Relaxed structures from a DFT study of Co on W's site in WSe2 (P63/mmc)

They can include metastable forms and reference structures, such as a clean host or a free molecule. Learned potentials proposed many of the starting structures, and made any amorphous part.

A periodic cell (CoSe36W17, net moment 3 μB), relaxed in HSE06 with forces of up to 0.17 eV/Å left:
54
Lattice="9.9001 0 0 4.95 8.5737 0 0 0 13.1509" pbc="T T T"
Se 4.955 0.913 1.599
Se 6.605 3.806 1.649
Se 4.953 6.663 1.635
Se 8.274 6.667 1.59
Se 11.532 6.657 1.613
Se 1.669 0.922 1.686
Se 8.26 0.963 1.705
Se 3.277 3.793 1.655
Se 9.873 3.785 1.702
Co 9.896 1.698 3.273
W 3.36 1.866 3.287
W 6.53 1.885 3.288
W 4.941 4.755 3.289
W 8.214 4.836 3.296
W 11.545 4.8 3.297
W 6.651 7.548 3.283
W 9.894 7.601 3.289
W 13.167 7.565 3.284
Se 1.658 0.928 4.877
Se 8.272 0.97 4.856
Se 3.282 3.791 4.928
Se 6.602 3.804 4.933
Se 9.874 3.814 4.904
Se 4.954 6.668 4.935
Se 4.953 0.912 4.977
Se 8.269 6.678 4.988
Se 11.538 6.668 4.966
Se 3.297 1.894 8.212
Se 6.599 1.894 8.212
Se 9.898 1.895 8.211
Se 4.947 4.752 8.213
Se 8.248 4.75 8.211
Se 11.547 4.75 8.21
Se 6.597 7.61 8.213
Se 9.899 7.61 8.215
Se 13.198 7.61 8.212
W 1.652 0.946 9.863
W 4.953 0.947 9.863
W 8.255 0.947 9.863
W 3.301 3.804 9.863
W 6.604 3.804 9.863
W 9.903 3.804 9.862
W 4.953 6.662 9.863
W 8.252 6.66 9.863
W 11.555 6.659 9.863
Se 3.297 1.894 11.514
Se 6.599 1.893 11.514
Se 9.899 1.895 11.514
Se 8.249 4.75 11.514
Se 11.547 4.75 11.515
Se 4.947 4.751 11.513
Se 6.598 7.61 11.513
Se 9.899 7.608 11.511
Se 13.198 7.61 11.514

A periodic cell (CoSe36W17, charge -1, net moment 4 μB), relaxed in HSE06:
54
Lattice="9.9001 0 0 4.95 8.5737 0 0 0 13.1509" pbc="T T T"
Se 4.967 0.936 1.589
Se 4.955 6.644 1.625
Se 8.264 6.701 1.601
Se 11.546 6.704 1.6
Se 1.646 0.942 1.686
Se 8.299 0.978 1.713
Se 3.265 3.794 1.661
Se 6.614 3.813 1.652
Se 9.887 3.843 1.677
Co 9.872 1.822 3.283
W 3.363 1.853 3.283
W 6.547 1.891 3.287
W 4.942 4.753 3.285
W 8.232 4.856 3.285
W 11.534 4.851 3.286
W 6.611 7.547 3.284
W 9.903 7.636 3.284
W 13.201 7.562 3.282
Se 1.639 0.943 4.875
Se 8.299 0.979 4.855
Se 3.265 3.792 4.909
Se 6.614 3.813 4.919
Se 9.89 3.848 4.899
Se 4.954 6.645 4.942
Se 4.963 0.935 4.98
Se 8.264 6.701 4.969
Se 11.549 6.707 4.969
Se 3.298 1.906 8.206
Se 6.602 1.907 8.207
Se 9.901 1.909 8.206
Se 4.949 4.763 8.207
Se 8.251 4.764 8.206
Se 11.548 4.763 8.205
Se 6.599 7.623 8.207
Se 9.9 7.623 8.21
Se 13.201 7.624 8.207
W 1.654 0.959 9.859
W 4.954 0.96 9.86
W 8.258 0.96 9.859
W 3.302 3.815 9.859
W 6.605 3.816 9.86
W 9.905 3.817 9.86
W 4.955 6.673 9.86
W 8.253 6.673 9.859
W 11.556 6.672 9.859
Se 3.298 1.906 11.513
Se 6.602 1.906 11.512
Se 9.901 1.908 11.513
Se 4.949 4.762 11.512
Se 8.25 4.763 11.513
Se 11.549 4.763 11.514
Se 6.599 7.623 11.512
Se 9.901 7.622 11.509
Se 13.201 7.623 11.511

A periodic cell (CoSe36W17, charge -2, net moment 5 μB), relaxed in HSE06:
54
Lattice="9.9001 0 0 4.95 8.5737 0 0 0 13.1509" pbc="T T T"
Se 4.963 0.926 1.607
Se 6.601 3.793 1.649
Se 4.948 6.649 1.645
Se 8.261 6.669 1.611
Se 11.545 6.679 1.611
Se 1.671 0.914 1.659
Se 8.256 0.941 1.672
Se 3.263 3.775 1.665
Se 9.89 3.842 1.65
W 3.35 1.83 3.289
W 6.55 1.876 3.287
Co 9.917 1.905 3.288
W 4.938 4.739 3.288
W 8.221 4.813 3.286
W 11.524 4.823 3.286
W 6.627 7.545 3.289
W 9.901 7.612 3.288
W 13.175 7.564 3.289
Se 1.675 0.912 4.921
Se 8.256 0.939 4.905
Se 3.263 3.776 4.909
Se 6.603 3.794 4.925
Se 9.89 3.836 4.919
Se 4.948 6.647 4.933
Se 4.964 0.924 4.969
Se 8.263 6.666 4.964
Se 11.545 6.676 4.964
Se 3.297 1.889 8.207
Se 6.6 1.889 8.208
Se 9.898 1.891 8.207
Se 4.946 4.747 8.21
Se 8.249 4.747 8.208
Se 11.546 4.747 8.207
Se 6.597 7.607 8.208
Se 9.898 7.607 8.212
Se 13.198 7.609 8.207
W 1.653 0.941 9.863
W 4.952 0.945 9.864
W 8.254 0.942 9.863
W 3.3 3.798 9.863
W 6.603 3.798 9.863
W 9.902 3.8 9.864
W 4.952 6.658 9.863
W 8.25 6.656 9.863
W 11.556 6.656 9.863
Se 3.296 1.888 11.52
Se 6.601 1.888 11.52
Se 9.899 1.89 11.519
Se 4.947 4.746 11.516
Se 8.248 4.746 11.518
Se 11.547 4.747 11.519
Se 6.597 7.607 11.518
Se 9.899 7.605 11.514
Se 13.198 7.608 11.519

A periodic cell (CoSe36W17, charge -3, net moment 4 μB), relaxed in HSE06 with forces of up to 0.16 eV/Å left:
54
Lattice="9.9001 0 0 4.95 8.5737 0 0 0 13.1509" pbc="T T T"
Se 4.957 0.939 1.592
Se 6.604 3.823 1.638
Se 8.276 6.67 1.608
Se 11.534 6.676 1.593
Se 8.207 0.93 1.655
Se 1.677 0.958 1.676
Se 3.297 3.815 1.652
Se 9.913 3.828 1.657
Se 4.962 6.702 1.659
W 3.395 1.893 3.286
W 6.521 1.903 3.282
Co 9.806 1.852 3.284
W 4.952 4.777 3.284
W 8.23 4.81 3.281
W 11.569 4.84 3.282
W 6.678 7.584 3.287
W 9.905 7.616 3.284
W 13.126 7.576 3.286
Se 8.209 0.928 4.914
Se 1.685 0.953 4.903
Se 3.296 3.816 4.916
Se 6.607 3.823 4.925
Se 9.913 3.819 4.901
Se 4.961 6.7 4.915
Se 4.96 0.936 4.977
Se 8.279 6.665 4.96
Se 11.534 6.673 4.976
Se 3.3 1.906 8.201
Se 6.603 1.905 8.203
Se 9.902 1.907 8.202
Se 4.951 4.765 8.203
Se 8.253 4.762 8.201
Se 11.549 4.762 8.2
Se 6.6 7.623 8.201
Se 9.901 7.624 8.207
Se 13.201 7.625 8.201
W 1.657 0.956 9.858
W 4.955 0.963 9.861
W 8.257 0.958 9.859
W 3.303 3.814 9.86
W 6.606 3.814 9.859
W 9.905 3.817 9.861
W 4.956 6.675 9.859
W 8.252 6.671 9.86
W 11.559 6.67 9.859
Se 3.298 1.905 11.519
Se 6.605 1.904 11.518
Se 9.903 1.905 11.517
Se 4.952 4.763 11.516
Se 8.251 4.761 11.518
Se 11.55 4.763 11.519
Se 6.601 7.624 11.518
Se 9.902 7.62 11.513
Se 13.202 7.624 11.517

A periodic cell (CoSe36W17, charge -1), relaxed in HSE06 with forces of up to 0.12 eV/Å left:
54
Lattice="9.9001 0 0 4.95 8.5737 0 0 0 13.1509" pbc="T T T"
Se 1.79 0.818 1.515
Se 5 0.92 1.614
Se 8.274 0.978 1.629
Se 4.934 6.636 1.631
Se 8.311 6.567 1.648
Se 3.195 3.795 1.691
Se 6.562 3.846 1.651
Se 11.541 6.625 1.651
Se 9.848 3.574 1.952
Co 10.086 1.377 3.039
W 6.664 7.585 3.231
W 3.31 1.819 3.257
W 6.55 1.978 3.278
W 4.899 4.74 3.299
W 9.924 7.596 3.301
W 13.185 7.635 3.257
W 8.142 4.763 3.397
W 11.471 4.8 3.39
Se 8.444 1.134 4.722
Se 1.625 0.937 4.808
Se 4.975 0.935 4.938
Se 3.237 3.76 4.938
Se 4.95 6.698 4.892
Se 6.508 3.814 4.997
Se 8.238 6.714 4.97
Se 11.591 6.744 4.97
Se 9.841 4.008 5.132
Se 3.293 1.898 8.212
Se 6.597 1.899 8.212
Se 9.896 1.898 8.211
Se 4.939 4.76 8.212
Se 8.241 4.757 8.207
Se 11.544 4.759 8.206
Se 6.593 7.617 8.213
Se 9.897 7.615 8.211
Se 13.196 7.62 8.211
W 1.65 0.952 9.866
W 4.952 0.952 9.863
W 8.253 0.954 9.865
W 3.296 3.811 9.862
W 6.598 3.811 9.863
W 9.9 3.811 9.857
W 4.948 6.668 9.863
W 8.25 6.664 9.86
W 11.552 6.665 9.862
Se 3.297 1.901 11.513
Se 6.595 1.901 11.513
Se 9.896 1.903 11.515
Se 4.94 4.757 11.514
Se 8.247 4.754 11.512
Se 11.54 4.755 11.514
Se 6.596 7.61 11.512
Se 9.896 7.612 11.511
Se 13.193 7.616 11.515

A periodic cell (CoSe36W17, charge -1), relaxed in HSE06 with forces of up to 0.18 eV/Å left:
54
Lattice="9.9001 0 0 4.95 8.5737 0 0 0 13.1509" pbc="T T T"
Se 1.796 0.81 1.521
Se 4.994 0.919 1.598
Se 8.257 0.975 1.64
Se 6.565 3.847 1.648
Se 4.936 6.649 1.638
Se 8.318 6.57 1.629
Se 11.531 6.629 1.635
Se 3.201 3.796 1.687
Se 9.847 3.641 1.885
Co 10.08 1.409 3.07
W 6.696 7.557 3.238
W 3.33 1.823 3.26
W 6.536 1.971 3.28
W 4.906 4.745 3.297
W 9.923 7.602 3.298
W 13.159 7.627 3.258
W 8.151 4.77 3.38
W 11.473 4.807 3.374
Se 8.401 1.108 4.748
Se 1.638 0.92 4.829
Se 3.238 3.764 4.931
Se 4.948 6.701 4.888
Se 4.972 0.932 4.955
Se 6.518 3.82 4.993
Se 8.254 6.699 4.983
Se 11.577 6.736 4.976
Se 9.849 3.986 5.107
Se 3.294 1.898 8.212
Se 6.598 1.899 8.212
Se 9.897 1.899 8.21
Se 4.94 4.76 8.211
Se 8.242 4.756 8.208
Se 11.545 4.758 8.206
Se 6.593 7.616 8.213
Se 9.897 7.616 8.212
Se 13.196 7.619 8.211
W 1.649 0.951 9.867
W 4.95 0.951 9.865
W 8.252 0.953 9.867
W 3.295 3.809 9.864
W 6.597 3.81 9.865
W 9.899 3.81 9.859
W 4.947 6.667 9.865
W 8.249 6.663 9.862
W 11.551 6.664 9.864
Se 3.297 1.901 11.517
Se 6.597 1.901 11.517
Se 9.897 1.903 11.519
Se 4.94 4.757 11.517
Se 8.248 4.753 11.517
Se 11.541 4.755 11.518
Se 6.596 7.61 11.515
Se 9.896 7.612 11.514
Se 13.194 7.615 11.519

A periodic cell (CoSe36W17, charge -1, net moment 2 μB), relaxed in HSE06 with forces of up to 0.15 eV/Å left:
54
Lattice="9.9001 0 0 4.95 8.5737 0 0 0 13.1509" pbc="T T T"
Se 4.945 0.937 1.601
Se 3.304 3.828 1.64
Se 6.609 3.835 1.633
Se 4.961 6.7 1.647
Se 8.283 6.674 1.603
Se 11.516 6.658 1.588
Se 1.676 0.932 1.675
Se 8.258 0.964 1.735
Se 9.881 3.783 1.711
Co 9.919 1.796 3.27
W 3.356 1.93 3.283
W 6.502 1.937 3.286
W 4.958 4.779 3.286
W 8.221 4.828 3.292
W 11.581 4.81 3.291
W 13.123 7.536 3.281
W 6.678 7.581 3.283
W 9.904 7.607 3.285
Se 8.266 0.966 4.821
Se 1.669 0.938 4.885
Se 3.306 3.825 4.932
Se 6.605 3.832 4.942
Se 9.884 3.812 4.891
Se 4.96 6.703 4.919
Se 4.942 0.936 4.967
Se 8.28 6.683 4.971
Se 11.522 6.666 4.983
Se 3.298 1.908 8.206
Se 6.6 1.908 8.206
Se 9.899 1.907 8.205
Se 4.948 4.766 8.207
Se 8.25 4.764 8.205
Se 11.547 4.763 8.204
Se 6.598 7.623 8.207
Se 9.9 7.625 8.209
Se 13.199 7.624 8.206
W 1.653 0.959 9.858
W 4.954 0.961 9.859
W 8.255 0.959 9.859
W 3.302 3.817 9.859
W 6.605 3.817 9.859
W 9.903 3.816 9.858
W 4.954 6.675 9.859
W 8.254 6.673 9.859
W 11.555 6.672 9.858
Se 3.297 1.907 11.512
Se 6.601 1.907 11.512
Se 9.9 1.907 11.512
Se 4.949 4.765 11.511
Se 8.25 4.763 11.512
Se 11.547 4.762 11.512
Se 6.599 7.623 11.511
Se 9.901 7.622 11.509
Se 13.199 7.623 11.512

A periodic cell (CoSe36W17, charge +1, net moment 2 μB), relaxed in HSE06 with forces of up to 0.14 eV/Å left:
54
Lattice="9.9001 0 0 4.95 8.5737 0 0 0 13.1509" pbc="T T T"
Se 4.965 0.944 1.607
Se 3.269 3.796 1.642
Se 6.585 3.818 1.627
Se 4.948 6.652 1.623
Se 8.272 6.684 1.599
Se 11.544 6.69 1.601
Se 1.601 0.946 1.719
Se 9.87 3.779 1.715
Se 8.381 1.026 1.771
W 3.328 1.873 3.285
W 6.545 1.932 3.286
Co 10.024 1.983 3.284
W 4.934 4.754 3.284
W 8.198 4.824 3.285
W 11.533 4.811 3.284
W 6.624 7.543 3.283
W 9.913 7.63 3.284
W 13.193 7.553 3.283
Se 8.382 1.025 4.798
Se 1.601 0.945 4.851
Se 3.268 3.797 4.927
Se 6.586 3.819 4.944
Se 9.871 3.78 4.853
Se 4.947 6.652 4.943
Se 4.964 0.942 4.963
Se 8.272 6.684 4.97
Se 11.545 6.69 4.966
Se 3.296 1.902 8.209
Se 6.599 1.902 8.209
Se 9.897 1.903 8.21
Se 4.945 4.76 8.211
Se 8.248 4.76 8.209
Se 11.546 4.76 8.208
Se 6.597 7.62 8.21
Se 9.898 7.62 8.212
Se 13.198 7.621 8.209
W 1.651 0.956 9.86
W 4.953 0.958 9.86
W 8.254 0.956 9.859
W 3.3 3.812 9.859
W 6.603 3.812 9.859
W 9.902 3.812 9.859
W 4.952 6.673 9.86
W 8.251 6.671 9.859
W 11.554 6.671 9.859
Se 3.296 1.902 11.511
Se 6.599 1.903 11.511
Se 9.897 1.904 11.509
Se 4.945 4.76 11.508
Se 8.248 4.76 11.509
Se 11.545 4.761 11.51
Se 6.597 7.62 11.51
Se 9.898 7.62 11.507
Se 13.197 7.621 11.51

A periodic cell (CoSe36W17, charge +1), relaxed in HSE06:
54
Lattice="9.9001 0 0 4.95 8.5737 0 0 0 13.1509" pbc="T T T"
Se 8.285 6.692 1.549
Se 4.956 0.937 1.596
Se 3.272 3.798 1.644
Se 6.593 3.817 1.624
Se 4.95 6.66 1.626
Se 11.531 6.685 1.599
Se 1.627 0.926 1.725
Se 9.86 3.808 1.721
Se 8.366 1.016 1.787
W 3.35 1.877 3.285
W 6.521 1.931 3.285
Co 10.034 1.995 3.284
W 4.944 4.757 3.284
W 11.546 4.821 3.284
W 8.159 4.883 3.284
W 6.66 7.481 3.284
W 13.181 7.538 3.284
W 9.891 7.621 3.284
Se 1.626 0.926 4.844
Se 8.366 1.016 4.782
Se 9.861 3.808 4.846
Se 3.272 3.798 4.924
Se 6.594 3.817 4.945
Se 4.95 6.659 4.943
Se 4.955 0.935 4.973
Se 8.285 6.691 5.019
Se 11.532 6.685 4.969
Se 3.295 1.902 8.209
Se 6.599 1.903 8.209
Se 9.897 1.903 8.209
Se 4.945 4.76 8.211
Se 8.247 4.76 8.211
Se 11.546 4.76 8.209
Se 6.596 7.62 8.211
Se 9.899 7.621 8.214
Se 13.197 7.621 8.208
W 1.651 0.956 9.86
W 4.952 0.958 9.859
W 8.254 0.956 9.86
W 3.3 3.812 9.86
W 6.602 3.812 9.86
W 9.902 3.811 9.859
W 4.951 6.671 9.859
W 8.251 6.671 9.86
W 11.555 6.67 9.86
Se 3.296 1.903 11.511
Se 6.599 1.902 11.511
Se 9.897 1.903 11.51
Se 4.945 4.76 11.508
Se 8.247 4.759 11.508
Se 11.546 4.76 11.511
Se 6.596 7.619 11.509
Se 9.9 7.62 11.506
Se 13.197 7.62 11.511

A periodic cell (CoSe36W17, charge -3), relaxed in HSE06:
54
Lattice="9.9001 0 0 4.95 8.5737 0 0 0 13.1509" pbc="T T T"
Se 1.758 0.912 1.56
Se 4.962 0.92 1.557
Se 8.159 0.93 1.571
Se 6.611 3.871 1.638
Se 8.305 6.59 1.634
Se 11.509 6.6 1.613
Se 4.962 6.681 1.613
Se 3.268 3.851 1.652
Se 9.892 3.49 2.005
Co 9.907 1.246 3.023
W 3.404 1.929 3.246
W 6.486 1.961 3.245
W 6.678 7.623 3.226
W 13.128 7.606 3.227
W 4.939 4.785 3.277
W 9.914 7.605 3.284
W 8.202 4.785 3.379
W 11.558 4.811 3.371
Se 1.582 1.059 4.731
Se 8.333 1.077 4.713
Se 3.317 3.819 4.938
Se 4.96 6.738 4.874
Se 4.962 0.938 4.957
Se 6.552 3.833 4.957
Se 8.241 6.736 4.955
Se 11.575 6.735 4.972
Se 9.884 3.966 5.116
Se 3.298 1.917 8.198
Se 6.602 1.917 8.197
Se 9.899 1.915 8.192
Se 4.948 4.78 8.194
Se 8.249 4.773 8.186
Se 11.548 4.773 8.183
Se 6.597 7.634 8.198
Se 9.902 7.632 8.196
Se 13.201 7.636 8.197
W 9.905 3.827 9.843
W 8.253 6.678 9.848
W 11.557 6.676 9.848
W 1.653 0.969 9.853
W 4.957 0.97 9.852
W 8.256 0.97 9.854
W 3.299 3.831 9.85
W 6.605 3.828 9.851
W 4.955 6.685 9.853
Se 3.3 1.92 11.505
Se 6.601 1.919 11.508
Se 9.9 1.919 11.509
Se 4.948 4.775 11.508
Se 8.253 4.769 11.506
Se 11.543 4.77 11.507
Se 6.603 7.631 11.506
Se 9.901 7.627 11.501
Se 13.197 7.632 11.508

A periodic cell (CoSe36W17, charge -3, net moment 2 μB), relaxed in HSE06 with forces of up to 0.17 eV/Å left:
54
Lattice="9.9001 0 0 4.95 8.5737 0 0 0 13.1509" pbc="T T T"
Se 4.984 0.91 1.492
Se 1.766 0.891 1.561
Se 8.178 0.944 1.581
Se 4.948 6.638 1.608
Se 8.307 6.627 1.632
Se 11.521 6.66 1.592
Se 3.209 3.802 1.702
Se 6.629 3.848 1.669
Se 9.89 3.628 1.936
Co 9.931 1.304 3.053
W 3.451 1.796 3.247
W 6.451 1.897 3.248
W 6.642 7.584 3.229
W 13.162 7.588 3.234
W 4.931 4.757 3.28
W 9.928 7.667 3.284
W 8.235 4.837 3.374
W 11.491 4.899 3.363
Se 8.326 1.07 4.74
Se 1.614 1.018 4.757
Se 3.252 3.768 4.895
Se 6.574 3.812 4.932
Se 4.952 6.69 4.889
Se 4.982 0.934 5.03
Se 8.241 6.765 4.955
Se 11.58 6.785 4.989
Se 9.881 4.008 5.11
Se 3.299 1.916 8.194
Se 6.603 1.916 8.195
Se 9.899 1.916 8.189
Se 4.947 4.774 8.192
Se 8.248 4.772 8.184
Se 11.549 4.773 8.183
Se 6.596 7.633 8.195
Se 9.9 7.631 8.194
Se 13.202 7.635 8.193
W 4.955 0.968 9.85
W 3.3 3.827 9.85
W 9.904 3.827 9.842
W 8.253 6.677 9.846
W 11.556 6.678 9.847
W 1.653 0.97 9.85
W 8.257 0.969 9.852
W 6.604 3.827 9.851
W 4.952 6.682 9.85
Se 3.299 1.917 11.505
Se 6.602 1.917 11.506
Se 9.901 1.92 11.507
Se 4.946 4.773 11.507
Se 8.253 4.769 11.505
Se 11.544 4.771 11.507
Se 6.601 7.629 11.503
Se 9.899 7.627 11.499
Se 13.198 7.631 11.505

A periodic cell (CoSe36W17, charge -2, net moment 1 μB), relaxed in HSE06 with forces of up to 0.17 eV/Å left:
54
Lattice="9.9001 0 0 4.95 8.5737 0 0 0 13.1509" pbc="T T T"
Se 1.777 0.856 1.549
Se 4.984 0.901 1.578
Se 8.204 0.937 1.603
Se 8.313 6.568 1.646
Se 11.521 6.603 1.632
Se 4.948 6.652 1.631
Se 3.234 3.806 1.684
Se 6.594 3.847 1.657
Se 9.874 3.53 1.973
Co 9.978 1.299 3.039
W 6.679 7.587 3.235
W 13.147 7.608 3.246
W 3.383 1.851 3.259
W 6.508 1.947 3.266
W 4.923 4.753 3.294
W 9.921 7.595 3.298
W 8.178 4.766 3.395
W 11.517 4.805 3.385
Se 8.374 1.086 4.73
Se 1.612 0.992 4.774
Se 3.279 3.773 4.938
Se 4.955 6.711 4.884
Se 4.975 0.919 4.969
Se 6.536 3.812 4.978
Se 8.245 6.716 4.971
Se 11.58 6.729 4.982
Se 9.865 3.971 5.129
Se 3.298 1.895 8.209
Se 6.602 1.896 8.209
Se 9.899 1.895 8.205
Se 4.946 4.758 8.208
Se 8.247 4.753 8.2
Se 11.548 4.753 8.199
Se 6.596 7.614 8.21
Se 9.901 7.612 8.208
Se 13.201 7.616 8.208
W 1.653 0.949 9.864
W 4.956 0.949 9.861
W 8.257 0.95 9.864
W 3.3 3.808 9.86
W 6.604 3.808 9.861
W 9.904 3.807 9.854
W 4.953 6.665 9.862
W 8.253 6.659 9.858
W 11.556 6.66 9.859
Se 3.301 1.898 11.513
Se 6.6 1.898 11.514
Se 9.9 1.899 11.516
Se 8.253 4.749 11.513
Se 4.946 4.754 11.514
Se 11.543 4.75 11.514
Se 6.601 7.608 11.513
Se 9.9 7.607 11.509
Se 13.197 7.612 11.515

A periodic cell (CoSe36W17, charge -2, net moment 1 μB), relaxed in HSE06 with forces of up to 0.22 eV/Å left:
54
Lattice="9.9001 0 0 4.95 8.5737 0 0 0 13.1509" pbc="T T T"
Se 1.721 0.876 1.575
Se 4.964 0.916 1.58
Se 8.198 0.9 1.585
Se 4.95 6.611 1.617
Se 8.29 6.63 1.637
Se 11.515 6.639 1.617
Se 3.233 3.8 1.698
Se 6.646 3.816 1.69
Se 9.894 3.668 1.902
Co 9.902 1.392 3.068
W 6.616 7.558 3.246
W 13.173 7.557 3.249
W 3.36 1.832 3.267
W 6.538 1.869 3.271
W 4.939 4.736 3.298
W 9.906 7.627 3.299
W 8.257 4.836 3.38
W 11.513 4.856 3.375
Se 1.571 1 4.782
Se 8.335 1.016 4.778
Se 3.272 3.769 4.93
Se 6.603 3.784 4.942
Se 4.951 6.662 4.913
Se 4.959 0.934 4.977
Se 8.23 6.752 4.976
Se 11.573 6.757 4.992
Se 9.893 4.01 5.119
Se 3.296 1.899 8.211
Se 6.601 1.899 8.212
Se 9.898 1.9 8.21
Se 4.947 4.757 8.211
Se 8.246 4.758 8.204
Se 11.548 4.758 8.204
Se 6.595 7.617 8.212
Se 9.898 7.616 8.212
Se 13.201 7.618 8.211
W 1.652 0.953 9.866
W 4.953 0.953 9.864
W 8.256 0.953 9.867
W 3.3 3.81 9.864
W 6.604 3.811 9.865
W 9.902 3.813 9.858
W 4.953 6.666 9.865
W 8.251 6.663 9.862
W 11.556 6.664 9.862
Se 3.298 1.9 11.517
Se 6.599 1.9 11.517
Se 9.899 1.904 11.519
Se 4.947 4.755 11.518
Se 8.251 4.755 11.518
Se 11.544 4.755 11.518
Se 6.599 7.613 11.517
Se 9.899 7.612 11.513
Se 13.198 7.614 11.517

A periodic cell (CoSe36W17, net moment 1 μB), relaxed in HSE06:
54
Lattice="9.9001 0 0 4.95 8.5737 0 0 0 13.1509" pbc="T T T"
Se 4.962 0.935 1.602
Se 3.299 3.83 1.631
Se 6.563 3.853 1.607
Se 8.296 6.658 1.583
Se 11.522 6.662 1.581
Se 1.686 0.942 1.698
Se 4.954 6.725 1.651
Se 8.286 1.009 1.768
Se 9.871 3.695 1.78
Co 10.023 1.778 3.284
W 3.371 1.925 3.285
W 6.495 1.986 3.286
W 4.943 4.79 3.284
W 8.141 4.82 3.285
W 11.587 4.819 3.284
W 6.703 7.572 3.283
W 9.91 7.592 3.284
W 13.118 7.561 3.284
Se 8.289 1.01 4.801
Se 9.869 3.696 4.786
Se 1.683 0.943 4.869
Se 3.299 3.83 4.938
Se 4.954 6.726 4.916
Se 4.961 0.933 4.968
Se 6.563 3.854 4.963
Se 8.294 6.66 4.985
Se 11.523 6.662 4.987
Se 3.297 1.908 8.209
Se 6.599 1.908 8.209
Se 9.897 1.905 8.208
Se 4.945 4.767 8.21
Se 8.248 4.763 8.209
Se 11.545 4.763 8.208
Se 6.597 7.623 8.209
Se 9.899 7.625 8.212
Se 13.196 7.625 8.208
W 1.651 0.96 9.86
W 4.953 0.962 9.86
W 8.253 0.96 9.86
W 3.3 3.817 9.86
W 6.602 3.818 9.86
W 9.902 3.813 9.859
W 4.951 6.677 9.859
W 8.252 6.674 9.859
W 11.553 6.673 9.86
Se 3.296 1.907 11.511
Se 6.599 1.908 11.511
Se 9.897 1.905 11.511
Se 4.945 4.767 11.51
Se 8.248 4.762 11.51
Se 11.545 4.762 11.512
Se 6.597 7.623 11.51
Se 9.899 7.623 11.508
Se 13.197 7.625 11.512

A periodic cell (CoSe36W17, charge +2, net moment 1 μB), relaxed in DD-RSH-CAM with forces of up to 0.13 eV/Å left:
54
Lattice="9.9001 0 0 4.95 8.5737 0 0 0 13.1509" pbc="T T T"
Se 1.682 0.898 1.643
Se 4.947 0.941 1.605
Se 3.296 3.807 1.641
Se 6.618 3.807 1.636
Se 9.883 3.891 1.631
Se 4.957 6.673 1.63
Se 8.277 6.685 1.587
Se 11.532 6.681 1.593
Se 8.242 0.935 1.678
W 3.329 1.885 3.286
W 6.54 1.895 3.287
Co 9.925 1.959 3.286
W 4.957 4.764 3.283
W 8.25 4.842 3.287
W 11.545 4.814 3.282
W 6.662 7.563 3.28
W 9.903 7.627 3.284
W 13.155 7.554 3.279
Se 1.681 0.9 4.924
Se 8.241 0.933 4.889
Se 3.293 3.813 4.926
Se 6.617 3.81 4.935
Se 9.882 3.897 4.941
Se 4.955 6.675 4.934
Se 4.946 0.941 4.965
Se 8.273 6.691 4.98
Se 11.533 6.683 4.971
Se 3.299 1.902 8.211
Se 6.598 1.9 8.211
Se 9.9 1.903 8.21
Se 4.949 4.761 8.213
Se 8.249 4.761 8.21
Se 11.547 4.759 8.208
Se 6.598 7.618 8.21
Se 9.897 7.62 8.214
Se 13.2 7.62 8.21
W 1.655 0.954 9.861
W 4.953 0.958 9.863
W 8.257 0.958 9.86
W 3.304 3.814 9.86
W 6.607 3.813 9.859
W 9.903 3.815 9.859
W 4.954 6.675 9.862
W 8.253 6.672 9.86
W 11.555 6.67 9.858
Se 3.295 1.903 11.512
Se 6.601 1.903 11.511
Se 9.899 1.905 11.51
Se 4.949 4.761 11.507
Se 8.248 4.762 11.51
Se 11.547 4.762 11.509
Se 6.599 7.62 11.511
Se 9.899 7.617 11.506
Se 13.196 7.621 11.509

A periodic cell (CoSe36W17, charge +1), relaxed in DD-RSH-CAM with forces of up to 0.17 eV/Å left:
54
Lattice="9.9001 0 0 4.95 8.5737 0 0 0 13.1509" pbc="T T T"
Se 8.281 6.692 1.537
Se 4.96 0.937 1.598
Se 3.26 3.791 1.646
Se 6.599 3.812 1.621
Se 4.948 6.66 1.616
Se 11.536 6.691 1.596
Se 1.611 0.931 1.726
Se 9.864 3.803 1.718
Se 8.388 1.03 1.776
W 3.348 1.86 3.286
W 6.538 1.928 3.284
Co 10.022 1.988 3.28
W 4.94 4.755 3.284
W 11.534 4.833 3.285
W 8.149 4.895 3.284
W 6.653 7.465 3.283
W 13.195 7.546 3.285
W 9.888 7.62 3.284
Se 1.612 0.931 4.844
Se 8.39 1.027 4.792
Se 9.863 3.805 4.849
Se 3.261 3.791 4.924
Se 6.6 3.811 4.948
Se 4.961 0.936 4.972
Se 4.949 6.659 4.952
Se 8.281 6.692 5.032
Se 11.537 6.691 4.972
Se 3.295 1.902 8.204
Se 6.598 1.903 8.205
Se 9.897 1.903 8.204
Se 4.944 4.759 8.208
Se 8.247 4.759 8.207
Se 11.546 4.76 8.204
Se 6.595 7.62 8.207
Se 9.899 7.622 8.21
Se 13.197 7.62 8.205
W 1.65 0.957 9.86
W 4.952 0.959 9.86
W 8.255 0.957 9.86
W 3.299 3.811 9.86
W 6.602 3.812 9.86
W 9.903 3.811 9.859
W 4.951 6.671 9.86
W 8.251 6.671 9.86
W 11.555 6.67 9.86
Se 3.295 1.903 11.515
Se 6.598 1.902 11.515
Se 9.897 1.903 11.515
Se 4.944 4.759 11.512
Se 8.248 4.759 11.512
Se 11.545 4.759 11.515
Se 6.595 7.62 11.513
Se 9.9 7.62 11.509
Se 13.197 7.62 11.515
